Computed values

compound  symmetry  theory  result  experimental value
Mg$_3$MnO$_5$  C2/m  hybrid DFT (HSE06)  computed direct band gap 4.07 eV; crystal density 3.87 g cm⁻³; formation energy with respect to competing phases 40 meV/atom  -
RbNaAl$_2$Se$_4$  C2  hybrid DFT (HSE06)  computed direct band gap 3.46 eV  -
Cs$_2$LiAlAs$_2$  Pmma  hybrid DFT (HSE06)  computed direct band gap 0.66 eV; computed SOC-corrected band gap 0.38 eV  -
ordered Ga$_{0.75}$Al$_{0.25}$N  Pm  hybrid DFT (HSE06)  computed direct band gap 3.72 eV; computed SOC-corrected band gap 3.72 eV  Ga0.75Al0.25N (alloy): optical gap 4.2 eV (film, nanostructure, 10 K, approximate absorption edge, waveguide layer in GaN quantum dot heterostructure, photoluminescence excitation); Ga0.75Al0.25N (alloy, P63mc): band gap 3.95 eV (film, 106 nm, 300 K, spectroscopic ellipsometry)
BiAuO2  P-1  r²SCANh  computed direct band gap 1.57 eV; crystal density 9.53 g cm⁻³  -
rhombohedral dibismuth triselenide  -  hybrid DFT (HSE06)  computed direct band gap 0.65 eV  band gap 0.28 eV (tetradymite type)
orthorhombic Ca$_3$AsN  -  hybrid DFT (HSE06)  computed direct band gap 1.68 eV; computed SOC-corrected band gap 1.64 eV  -
BaSr$_2$(AsO$_4$)$_2$  R$\bar{3}$m  hybrid DFT (HSE06)  computed direct band gap 6.14 eV  -
NiAl$_2$TiO$_6$  R3  r²SCAN+U  computed direct band gap 3.44 eV  -
RaLaSiO$_2$N$_2$H  Pnma  r²SCAN+rVV10  computed direct band gap 3.26 eV  -
La4Si2PO8Cl  P21  hybrid DFT (HSE06)  computed direct band gap 2.89 eV; computed SOC-corrected band gap 2.84 eV  -
α-GeTe  R3m  r²SCAN+D4  computed direct band gap 0.87 eV  -